We ran r2SCAN on Zn2SiO4 (zinc orthosilicate) (I-42m, No. 121) (at a pressure of 6 GPa) and found that its V/N is 11.7 A^3/atom. When Zn2SiO4 (R-3) at ambient pressure is measured, the volume is 12.46 Å³/atom (diffraction).
When Ga6P5As (P-4m2) is calculated with B3PW91, the calculated bandgap energy is 2.57 eV.
When In2Ga2AlP5 (Imm2) is calculated with PBEsol, the V/N is 22.1 A^3/atom.
When LiZrRuAs (F-43m) (on the lattice of LiZrRuSb) is calculated with MN12-SX, the calculated smallest valence-to-conduction band gap at the same k-point is 1.122 eV.